Within GGA-PBEsol, substitutional tin on the antimony site (SnSb) (site 2 of 7) in In7GaAsSb7 in #1 (1 in 14) is found to have a lattice parameter a of 4.527 Å, a unit-cell parameter b of 7.854 Å, a cell parameter along the c axis of 15.06 Å, a ⟨d_NN⟩ (dopant site, 4-fold coordination) of 2.776 Å and an atomic volume change ΔΩ/Ω_0 of -0.046 %.
Within GGA-PBEsol, WMo2 in #12 is found to have a lattice parameter a of 9.413 Å, a unit-cell parameter b of 4.430 Å and a cell parameter along the c axis of 5.433 Å.
Within GGA-PBE, substitutional vanadium on the titanium site in TiCuAl4 in #129 (1 in 4) is found to have a lattice parameter a of 4.034 Å, a cell parameter along the c axis of 13.28 Å, a ⟨d_NN⟩ (dopant site, 8-fold coordination) of 2.645 Å and an atomic volume change ΔΩ/Ω_0 of -1.424 %.
Within PBE+D3(BJ), WMo3SSe7 in #156 is found to have a lattice parameter a of 3.262 Å and a cell parameter along the c axis of 25.32 Å.
When KSnAs (P63mc) is measured, a = 4.1, c = 12.824 Å (298 K, powder XRD). KSnAs in #186 was studied in r²SCAN, where its lattice parameter a equals 4.141 Å and its cell parameter along the c axis equals 12.80 Å.
Substitutional phosphorus on the oxygen site (PO) in Si2N2O in #36 (1 in 6) was studied in GGA-PBEsol, where its lattice parameter a equals 9.156 Å, its unit-cell parameter b equals 5.505 Å, its cell parameter along the c axis equals 4.857 Å, its ⟨d_NN⟩ (dopant site, 2-fold coordination) equals 2.189 Å and its atomic volume change ΔΩ/Ω_0 equals 1.980 %.
LiSr4Mg in #97 was studied in GGA-PBEsol, where its lattice parameter a equals 8.598 Å and its cell parameter along the c axis equals 6.921 Å.
Ni3Al5 in #123 was studied in GGA-PBEsol, where its lattice parameter a equals 3.839 Å and its cell parameter along the c axis equals 6.907 Å.
WMoN in #109 was studied in GGA-PBEsol, where its lattice parameter a equals 4.238 Å, its cell parameter along the c axis equals 7.920 Å, its ρ equals 13.72 g/cm³, its average nearest-neighbor distance equals 2.088 Å and its shortest interatomic distance equals 2.087 Å.
Within GGA-PBE, Y2LuScO6 in #156 is found to have a lattice parameter a of 3.573 Å and a cell parameter along the c axis of 11.59 Å.
InGaAl2Sb4 in #8 was studied in r²SCAN, where its lattice parameter a equals 14.66 Å, its unit-cell parameter b equals 4.427 Å, its cell parameter along the c axis equals 7.676 Å, its ρ equals 4.909 g/cm³, its average nearest-neighbor distance equals 2.682 Å and its ∠(a, c) of the conventional cell equals 99.98 degrees.
Substitutional gallium on the titanium site (GaTi) in Mg2TiGeO6 in #146 (1 in 4) was studied in GGA-PBEsol, where its lattice parameter a equals 5.017 Å, its cell parameter along the c axis equals 13.76 Å, its ⟨d_NN⟩ (dopant site, 6-fold coordination) equals 2.001 Å and its atomic volume change ΔΩ/Ω_0 equals 0.022 %.
Within GGA-PBE, SrAg2ZrTe4 in #35 is found to have a lattice parameter a of 9.008 Å, a unit-cell parameter b of 10.31 Å and a cell parameter along the c axis of 5.653 Å.
Within rev-vdW-DF2, substitutional bismuth on the tellurium site (BiTe) (next to 3 Ti) in TiMoSe2Te2 in #156 (1 in 8) is found to have a lattice parameter a of 3.459 Å, a cell parameter along the c axis of 13.61 Å, a ⟨d_NN⟩ (dopant site, 3-fold coordination) of 3.082 Å and an atomic volume change ΔΩ/Ω_0 of -0.350 %.
Within GGA-PBE, MgCu2Sn in #194 is found to have a lattice parameter a of 4.497 Å and a cell parameter along the c axis of 7.757 Å.
Within GGA-PBE, In substituting for Cd (site 2 of 2) in MgCd2Zn3O6 in P3m1 (1 in 6) is found to have a lattice parameter a of 3.393 Å, a cell parameter along the c axis of 16.67 Å, a ⟨d_NN⟩ (dopant site, 4-fold coordination) of 2.101 Å and an atomic volume change ΔΩ/Ω_0 of 0.241 %.